DFT results

9R-RuBaO₃ by HSE06+D3 => spin moment of Ru 1.18 μB
layered perovskite RuSr₂O₄ by BEEF-vdW => spin moment of Ru 0.75 μB
rutile-type RuO₂ by HSEsol => spin moment of Ru 1.02 μB
B2 RuGa in Pm-3m by HSE06+D3 => spin moment of Ru 0.21 μB
Ru₃Ba₄O₁₀ in Cmce, #64 by optB88-vdW => spin moment of Ru 0.77 μB [observed: ordered moment = 1 μB (for Ru, neutron powder diffraction)]